First-principles data

InAlO₃ (C2/m) by WC (remark: doubtful) -> hole effective mass mh* harmonically averaged over directions 4.517 m₀
CoZnRhO4 (P4122) by PBE+U -> lattice parameter along the a axis 6.070 Å, cell parameter along the c axis 8.517 Å
Sr₂TiNbO₆ (I4/m) by PW91 (remark: doubtful: it includes the strain energy of another functional's geometry) -> heat of formation -3.17 eV/atom
TiAl3O6 (R3), +1.5% biaxial strain in the (0001) plane by MACE-MPA-0 (machine-learned potential) -> cell volume per atom 9.3 Å3/atom
tetragonal hafnium oxide, +2% (110) biaxial strain by GW (G0W0 from PBE) -> theoretical minimum vertical band gap 6.310 eV; vs observed: unstrained HfO2 (phase not stated): smallest direct gap 5.9 eV
VCoSi (F4̄3m), uniaxial [001] strain of +3% by AM05 -> lowest optical-branch frequency at the BZ center (negative for an imaginary mode) 293.2 cm^-1
VZr₃N₄ (Cmmm) by PET-OMat-S (machine-learned potential) -> cell volume per atom 11.4 Å3/atom
ordered AlP₀.₇₅As₀.₂₅ (Amm2) by MACE-MPA-0+D3(BJ) (machine-learned potential) -> shear modulus (VRH average) 41.35 GPa, VRH-averaged elastic modulus E 109.0 GPa, Poisson's ratio (Voigt–Reuss–Hill average) 0.318, empirically predicted hardness HV 6.244 GPa, vL (polycrystal) 7.494 km s⁻¹, transverse elastic wave velocity in the polycrystal 3.868 km s⁻¹
InGaAlP₃ (P3m1) by GW (G0W0 from LDA) -> theoretical minimum vertical band gap 1.631 eV
Nb₃Mo₃RhAl (Pmm2) by vdW-DF-C09 -> density of electronic states g(E) within roughly 0.2 eV on either side of the Fermi level 1.210 states/eV per atom
Ag₅CuIn₂ (Pmm2) by LDA -> cell volume per atom 16.6 Å3/atom
ScB₃N₄ (Cm) by PBEsol -> mean bond length between the B site and its 4 nearest neighbours 1.693 Å
GeO2 (Pccn) by r2SCAN -> distance from germanium to the furthest atom in its first coordination sphere 1.752 Å
Li₄Mn₃O₆ (P1) by PBE+U -> cell volume per atom 10.6 Å3/atom
CsRb (P4/mmm), -3.6% biaxial strain in the (001) plane, other dimensions held by PBE (remark: without LO-TO splitting) -> highest phonon wavenumber at q = 0 (without LO–TO splitting) 48 cm^-1
Na₆SbBi (P6̄m2) by PBE0 -> theoretical electronic band gap 1.21 eV
Rh₅B₄ (P6₃/mmc), at p = 20 GPa by r2SCAN -> relative volume change -6.208 %
InBN₂ (P3m1), at p = 6 GPa by GW (G0W0 from PBE) -> theoretical minimum vertical band gap 1.550 eV
ZrSSe (C2/m), on the lattice of SnSSe by PBE+D3(BJ) (remark: doubtful) -> electron band mass 0.53 m₀
ZrMoS₄ (P6̄m2), -2.4% biaxial strain parallel to (0001), zero out-of-plane strain by PBE+D3(BJ) -> lowest optical-branch frequency at the BZ center (negative for an imaginary mode) 27.81 cm^-1
LaIr₃ (R3̄m), at p = 4 GPa by vdW-DF-cx -> cell volume per atom 18.0 Å3/atom
hexagonal close-packed ruthenium by GFN1-xTB (tight binding) (remark: without LO-TO splitting) -> highest phonon wavenumber at q = 0 (without LO–TO splitting) 200 cm^-1
Sc2GaAl2Sb5 (Imm2) by PBEsol -> electron band mass 0.86 m₀
Sr3SnO (Pm-3m), on the lattice of Ca3SnO by PBEsol -> theoretical electronic band gap 0.00 eV
NiAs-type chromium monotelluride, -1% (0001) biaxial strain by PBEsol -> out-of-plane strain ε⊥ for the (0001) orientation 1.008 %
Mo₂Ag₂Cu (I4mm) by PBE -> density of electronic states g(E) within roughly 0.2 eV on either side of the Fermi level 0.773 states/eV per atom, shear modulus (VRH average) 54.24 GPa, VRH-averaged elastic modulus E 146.6 GPa, elastic constant C11 310.2 GPa, elastic constant C12 84.54 GPa, elastic constant C13 125.6 GPa
CdHgZn₂S₄ (Cm), at p = 6 GPa by r2SCAN -> lattice parameter along the a axis 14.61 Å, b-axis length 3.848 Å, cell parameter along the c axis 6.651 Å, calculated density 5.701 g/cm3, average distance from each atom to its closest neighbor 2.325 Å, min. Hg–1NN distance 2.439 Å
WSnO₄ (Pnna), +1.2% (010) biaxial strain by r2SCAN -> lattice parameter along the a axis 5.683 Å, b-axis length 11.68 Å, cell parameter along the c axis 5.072 Å, calculated density 7.230 g/cm3, average distance from each atom to its closest neighbor 1.900 Å, min. Sn–1NN distance 2.185 Å; vs observed: WSnO4 (Pnna): a = 5.627, b = 11.649, c = 4.997 Å (diffraction, on the paper's own axes)
Au₂AgPb (P6̄m2), at p = 0.5 GPa by LDA (remark: doubtful) -> cell parameter along the c axis 16.55 Å
AlBSb₂ (R3m) by PBE -> calculated density 4.838 g/cm3, average distance from each atom to its closest neighbor 2.405 Å, lattice parameter along the a axis 4.047 Å, cell parameter along the c axis 20.42 Å, mean distance between the Sb site and its first-shell neighbors 2.464 Å
strontium titanate (Amm2), uniaxial [100] strain of +0.8% by LDA -> mean long-wavelength refractive index 2.507; vs observed: unstrained SrTiO3 (cubic, Pm-3m): refractive index 2.4082 (at 589 nm)
rock-salt strontium sulfide by r²SCAN+D3(BJ) -> cell volume per atom 27.2 Å3/atom; vs observed: volume 27.14 Å³/atom (diffraction)